Computed values

crystal & space group & case & method & cell volume per atom [Å3/atom] & expt. \\
\hline
Au3Ni4Si & P4/mmm & at 9 GPa & GGA-PBEsol & 12.4 & - \\
yttrium trifluoride & P6$_{3}$/mmc & - & MACE-MPA-0 (machine-learned potential) & 12.1 & YF3 (Pnma): volume 11.96 Å³/atom (diffraction) \\
In$_{5}$Al$_{3}$P$_{4}$Sb$_{4}$ & R3m & (0001) in-plane biaxial strain of +1.6% & HSEsol & 28.0 & - \\
Ag5SbS4 & C2/m & +2% uniaxial strain along [100] & r²SCAN & 20.2 & unstrained Ag5SbS4 (Cmc21): volume 21.06 Å³/atom (diffraction) \\